DFT results

At the r²SCAN+rVV10 level, NbBr4 (space group Cc) (no spin) shows a volume per atom of 28 Å³ per atom. Experimentally, NbBr4 (C2/m) has a volume of 28.93 Å³/atom (298 K, diffraction).

At the DFT-HSE06 level, rhombohedral HgGa4Sb4Se (space group R3m, No. 160) shows a heat of formation of -0.3 eV per atom.

According to r²SCAN+rVV10, tetragonal LiAl(BH4)4 (space group I-4, No. 82) has a volume per atom of 9 Å³ per atom.

According to DFT-r2SCAN, tetragonal CsFeCoAs2 (space group P4/nmm, No. 129) has a maximum local magnetic moment of 2.87 Bohr magnetons, a magnetisation μ0M of 0.00 T, a Fermi-level spin polarization magnitude of 0.0 % and an E(lowest non-FM order) − E(FM) of -295 meV per magnetic atom.